Simulation summary

HoNaO2 (#166) by r2SCAN50 -> magnetic moment per atom 1.00 μB per atom
GaCoMn (#107) by DFT (PBEsol) -> magnetic moment per atom 1.40 μB per atom
CoCu2Al4 (R-3m) by DFT (PBEsol) -> magnetic moment per atom 0.09 μB per atom
CrO (chromous oxide) (#189) by r2SCAN meta-GGA (remark: not the ground state) -> magnetic moment per atom 1.81 μB per atom
Cu2Mn (#62) by BEEF-vdW -> magnetic moment per atom 0.00 μB per atom
OsS2Br12 (#12) by rMS-RPBEl -> magnetic moment per atom 0.13 μB per atom
InAl2GaCo3 (#12), -3% (001) biaxial strain by r2SCAN meta-GGA -> magnetic moment per atom 0.17 μB per atom
V4SSe6Te (#8), cell parameters taken from Mo4SSe6Te by r2SCAN+D3(BJ) -> magnetic moment per atom 0.33 μB per atom
MnPt4Fe5 (#123) by HSE06 hybrid DFT -> magnetic moment per atom 2.19 μB per atom
CoRuBaO6 (#162) by r2SCAN meta-GGA -> magnetic moment per atom 0.34 μB per atom
CrFrTe2 (#166) by PBEsol+SOC -> magnetic moment per atom 0.75 μB per atom
FeCaSb2O6 (#146) by PBEsol+SOC -> magnetic moment per atom 0.40 μB per atom
Ni5AuPt4 (#123), FM ordering by HSE06 hybrid DFT -> magnetic moment per atom 0.70 μB per atom
Au7Mn (#139) by HSE06 hybrid DFT -> magnetic moment per atom 0.00 μB per atom
Sn2MoO6 (#136) by DFT-LDA -> magnetic moment per atom 0.14 μB per atom
Cu3V4LuO12 (#204) by DFT-LDA -> magnetic moment per atom 0.00 μB per atom
CuTiO3 (Pnma) by r2SCAN meta-GGA -> magnetic moment per atom 0.20 μB per atom
Cr2HfN (#38) by r2SCAN meta-GGA (remark: doubtful) -> magnetic moment per atom 0.26 μB per atom
RhK3O4 (#139) by DFT (PBEsol) -> magnetic moment per atom 0.25 μB per atom
Cu2Ni9Fe (#123) by DFT-LDA -> magnetic moment per atom 0.61 μB per atom
CoFe5MnGe (#10), +2% (100) biaxial strain by HSE06 hybrid DFT -> magnetic moment per atom 2.50 μB per atom
HfCr2AlC2 (P63/mmc) by AM05 -> magnetic moment per atom 0.46 μB per atom
Mn2UGe2 (#139), +3.6% (001) biaxial strain by PBEsol+SOC (remark: doubtful: the run may have ended in a false, metastable or unconverged electronic or spin state) -> magnetic moment per atom 0.83 μB per atom; vs experiment: Mn2UGe2 (I4/mmm): net moment 1.2 μB/atom (roughly, at a low temperature, by pulsed-field magnetisation, on a single crystal)
C30H15IN9 (#1), at p = 4 GPa by HSE06+D3(BJ) (remark: doubtful: a missing or small moment may come from starting with too little spin, or none) -> magnetic moment per atom 0.00 μB per atom